Computed values

[GGA-PBEsol] hexagonal gadolinia [No. 164] (remark: without LO-TO splitting): top zone-centre optical mode = 470 cm⁻¹ [lab value: Gd2O3 (Ia-3): highest zone-centre phonon = 569 cm⁻¹ (powder, Raman)]